First-principles data

LAK gives Cd2SnSe2S2 (space group #42) a formation energy of -0.70 eV per atom.
HSE gives Hg2SiSe3S (space group P1) a calculated VBM–CBM gap of 1.68 eV.
r²SCAN predicts that MnCo4InGa2 (space group Pmmm) (remark: doubtful) has a cell volume per atom of 12.6 Å³/atom.
GGA-PBEsol predicts that Ta2NbMo3 (space group #123) has a calculated VBM–CBM gap of 0.00 eV.
r²SCAN gives Li2ZnGeTe4 (space group #82) a directionally averaged hole effective mass (harmonic mean) of 0.356 m_e.
PET-OMat-S (machine-learned potential) gives Sr2AlAu (space group #38) a frequency of the lowest Γ-point optical mode (negative values denote imaginary frequencies) of 58.10 1/cm.
PBEsol+D3 predicts that K2AgSbO4 (space group I-4) has a formation energy of -1.28 eV per atom.
PBEsol+DMFT gives Ti2Sn (space group #189) a largest lasting magnetic moment of any d shell in the paramagnetic regime of 0.305 Bohr magnetons, a max. d-shell μ_inst of 1.704 Bohr magnetons and a mass enhancement factor of 1.298.
optPBE-vdW gives SnPSe (space group #71) (remark: doubtful: the gap is so narrow that the bands may be inverted) a directionally averaged hole effective mass (harmonic mean) of 0.700 m_e.
GGA-PBEsol predicts that Ca2CdZnTe2Se2 (space group Pmm2) (remark: doubtful) has a directionally averaged hole effective mass (harmonic mean) of 1.290 m_e.
CAM-B3LYP+SOC gives Al4PAsSb2 (space group #160) (+1.2% shear, axes [1-100] and [11-20]) a calculated Eg (direct) of 3.605 eV, a total energy per atom referenced to zero strain of 0.537 meV per atom and a shearing stress (τ) of 0.565 GPa.
rVV10 predicts that Au2P2Se3S (space group #1) has an electronic density of states near the Fermi level (within about 0.4 eV) of 0.271 states/eV per atom, a highest phonon frequency at q = 0 for the cell used in the calculation of 446.6 1/cm and an E_mix (ref. AuPS2 and AuPSe2, both Cm) of 11.95 meV per atom.
RS-DDH gives ScIn2AlN4 (space group Cmmm) (at 3 GPa) a calculated Eg (direct) of 2.101 eV.
r²SCAN+rVV10 gives vanadium disulfide (space group #186) (remark: not the ground state; doubtful) an electronic density of states near the Fermi level (within about 0.2 eV) of 0.733 states/eV per atom.
GGA-PBEsol predicts that BaSrSnGe (space group #38) has a bulk elastic modulus of 35 GPa.
LDA predicts that SnZnS2 (space group #166) has a bulk elastic modulus of 82 GPa.
vdW-DF2 gives Mg2In (space group #189) (remark: doubtful) an electronic density of states near the Fermi level (within about 0.2 eV) of 0.401 states/eV per atom.
r²SCAN predicts that magnesium gallium selenide (space group #227) has a cell volume per atom of 22.9 Å³/atom.
r²SCAN predicts that Sr2Li2HfSe5 (space group #12) has a cell volume per atom of 24.5 Å³/atom.
rVV10 predicts that GeAs2Te4 (space group #166) (+2.4% equibiaxial strain in (0001), other strain components zero) has a total energy per atom referenced to zero strain of 10.84 meV per atom and an average in-plane normal stress (+ tensile, − compressive) of 2.340 GPa.
HSE12s predicts that Au2Ag3 (space group #12) has an electronic density of states near the Fermi level (within about 0.2 eV) of 0.226 states/eV per atom.
rSCAN gives Cs2AuAs (space group Cmcm) a cell volume per atom of 37.1 Å³/atom.
r²SCAN predicts that Ga2Al2As3Sb (space group #160) has an a-axis lattice constant of 4.094 angstrom, a c lattice constant of 40.19 angstrom, a crystal density of 4.611 g/cm^3 and a mean nearest-neighbor separation of 2.477 angstrom.
HSE gives Y3AuZn2 (space group #164) a formation energy of -0.57 eV per atom.
r²SCAN gives Hf2WN3 (space group I4/mmm) an electronic density of states near the Fermi level (within about 0.2 eV) of 0.394 states/eV per atom, a free-carrier plasma energy averaged over all directions of 6.953 eV, a basal-plane Drude plasma energy ħω_p of 8.433 eV, a free-carrier plasma energy in the c direction of 1.675 eV, an orientationally averaged ρλ figure of merit of 7.665 10⁻¹⁶ Ω m² and a bulk resistivity × MFP, basal plane of 5.215 10⁻¹⁶ Ω m².
HSE predicts that Rh2PtNiAl4 (space group #166) (+3% shear, axes [1-100] and [0001]) has a calculated VBM–CBM gap of 0.00 eV.
GGA-PBEsol predicts that AgNiZn2 (space group P4/mmm) (on the lattice of RhNiZn2) (remark: without LO-TO splitting) has a top zone-centre optical mode of 277 1/cm.
EAM (force field) gives CoAl2 (space group #225) a C11 of 133.3 GPa, a C12 of 86.22 GPa and a C44 of 0.06 GPa.
r²SCAN gives Sc4Ga2CN (space group P-3m1) an electronic density of states near the Fermi level (within about 0.2 eV) of 0.382 states/eV per atom.
PBEsol+DMFT gives RuCo2Al3 (space group P4/mmm) a largest lasting magnetic moment of any d shell in the paramagnetic regime of 0.120 Bohr magnetons, a max. d-shell μ_inst of 1.360 Bohr magnetons and a mass enhancement factor of 1.292.
HSE gives YAuSi (space group #186) a calculated VBM–CBM gap of 0.00 eV.
WC predicts that MnGa4 (space group Im-3m) (at 4 GPa) has an electronic density of states near the Fermi level (within about 0.4 eV) of 0.411 states/eV per atom and a maximum spin magnetic moment on a single atom of 0.972 Bohr magnetons. As measured, MnGa4 (Im-3m) has an ordered moment of 0.8 μB (for Mn, at 1.5 K, by neutron powder diffraction, on a polycrystal).